Computed values

Q: What does GGA-PBEsol give for LaSbSc2O6 (R32)?
A: The hole mass (harmonic mean over directions) is 1.618 m_e.

Q: What does LDA give for Ge2SSe (Pmn21)?
A: The hole mass (harmonic mean over directions) is 0.309 m_e.

Q: What does GGA-PBE give for high cristobalite (silicon dioxide) (remark: doubtful)?
A: The hole mass (harmonic mean over directions) is 1.590 m_e.

Task: estimate the GLLB-SC result for titania (Fd-3m) ((110) biaxial strain, ε = -2.25%) (remark: doubtful).
Answer: hole mass (harmonic mean over directions) 1.767 m_e
When unstrained TiO2 (anatase, I41/amd) is measured, the hole mass is 0.8 m_e.

Task: estimate the GFN1-xTB (tight binding) result for C5 Si4 Sn1 (R3m) ((10-10) biaxial strain, ε∥ = +2%, ε⊥ = 0).
Answer: hole mass (harmonic mean over directions) 0.995 m_e, energy relative to the unstrained cell 13.66 meV/atom and mean in-plane stress, positive in tension 8.988 GPa

Q: What does GGA-PBEsol give for Al2 N5 Sc2 Y1 (R-3m)?
A: The hole mass (harmonic mean over directions) is 0.434 m_e.

Q: What does GGA-PBE give for Be3 Cd3 S1 Se5 (P3m1) ((0001) biaxial strain, ε∥ = -4.5%, ε⊥ = 0)?
A: The hole mass (harmonic mean over directions) is 0.388 m_e, the energy relative to the unstrained cell is 36.63 meV/atom and the mean in-plane stress, positive in tension is -6.350 GPa.

Task: estimate the revPBE result for scandium oxysulfide (P63/mmc) (under uniaxial strain of +1.5% in the [1-100] direction).
Answer: hole mass (harmonic mean over directions) 0.844 m_e

Q: What does PBE+D3(BJ) give for Ga1 In1 O3 (R32) ((0001) biaxial strain, ε = -0.75%) (remark: doubtful)?
A: The hole mass (harmonic mean over directions) is 2.223 m_e.

Q: What does GGA-PBE give for potassium bromoplatinate (Fm-3m) (at 2 GPa) (remark: doubtful)?
A: The hole mass (harmonic mean over directions) is 0.974 m_e.

Task: estimate the GGA-PBE result for Al1 B2 N3 (Cmc21) (remark: doubtful).
Answer: hole mass (harmonic mean over directions) 1.090 m_e

Task: estimate the LDA result for Mo2 S3 Te1 (Imm2) (remark: doubtful: the gap is so narrow that the bands may be inverted).
Answer: hole mass (harmonic mean over directions) 2.127 m_e

Q: What does GGA-PBEsol give for Al1 Ga1 In2 S6 (Cm)?
A: The hole mass (harmonic mean over directions) is 0.929 m_e.

Q: What does MS2 give for rutile stannic oxide (P42/mnm)?
A: The hole mass (harmonic mean over directions) is 1.409 m_e.

Task: estimate the r²SCAN result for Ba2TiSi2O8 (P4bm) (remark: doubtful).
Answer: hole mass (harmonic mean over directions) 2.205 m_e

Task: estimate the r2SCAN+rVV10 result for WSe3 (P4/ncc) (-1% biaxial strain in the (001) plane).
Answer: hole mass (harmonic mean over directions) 1.313 m_e

Q: What does GGA-PBEsol give for Ge1 O6 Sn1 Zn2 (R3) ((0001) biaxial strain, ε = +0.8%) (remark: doubtful)?
A: The hole mass (harmonic mean over directions) is 3.094 m_e.

Task: estimate the PBEsol+D3 result for monoclinic InSe (C2/m).
Answer: hole mass (harmonic mean over directions) 0.241 m_e
In the lab, InSe (gamma-rhombohedral, R3m) shows a hole mass of 0.17 m_e (along c, quoted measured value from earlier work).

Task: estimate the GGA-PBE result for C8 Si7 Sn1 (Cm).
Answer: hole mass (harmonic mean over directions) 0.684 m_e

Task: estimate the LDA result for Pt1 S4 Sn1 (P-3m1) ((0001) biaxial strain, ε∥ = +2%, ε⊥ = 0) (remark: doubtful).
Answer: hole mass (harmonic mean over directions) 1.357 m_e

Task: estimate the LDA result for Ga5AlP6 (P31m).
Answer: hole mass (harmonic mean over directions) 0.274 m_e

Task: estimate the optB86b-vdW result for RbOH (Cmcm) (+1.5% shear strain between [010] and [001]).
Answer: hole mass (harmonic mean over directions) 1.924 m_e

Q: What does GGA-PBE give for 6H-silicon carbide ((0001) biaxial strain, ε = +1%)?
A: The hole mass (harmonic mean over directions) is 0.610 m_e, the energy relative to the unstrained cell is 3.657 meV/atom and the mean in-plane stress, positive in tension is 5.548 GPa.
When unstrained SiC (6H, P63mc) is measured, the hole mass is 1 m_e (single overall value).

Task: estimate the PBEsol+U result for Ca1 O6 Sr1 Ti2 (I-42m) (remark: doubtful).
Answer: hole mass (harmonic mean over directions) 1.874 m_e

Task: estimate the GGA-PBE result for In1 O8 Si2 Ta1 (I-4m2) (lattice parameters set to BiSi2TaO8 values).
Answer: hole mass (harmonic mean over directions) 2.574 m_e

Q: What does GGA-PBE give for K2SbNbO6 (Fm-3m) (remark: doubtful)?
A: The hole mass (harmonic mean over directions) is 1.488 m_e.

Task: estimate the r2SCAN+D3(BJ) result for Al3 As2 P1 (P3m1) (lattice parameters set to Ga3PAs2 values).
Answer: hole mass (harmonic mean over directions) 0.292 m_e

Task: estimate the GGA-PBE result for delafossite LuAgO2 (remark: doubtful).
Answer: hole mass (harmonic mean over directions) 0.739 m_e

Q: What does r²SCAN give for Ga1 In4 N8 Sc3 (P3m1)?
A: The hole mass (harmonic mean over directions) is 0.517 m_e.

Q: What does LDA give for YScGaN3 (P3m1)?
A: The hole mass (harmonic mean over directions) is 0.623 m_e.

Q: What does GGA-PBEsol give for Cl6 Cs1 Li1 Pb2 (P4/mmm)?
A: The hole mass (harmonic mean over directions) is 0.223 m_e.

Q: What does LDA (VWN) give for Al1 Ga1 N6 Sc4 (C2/m)?
A: The hole mass (harmonic mean over directions) is 0.437 m_e.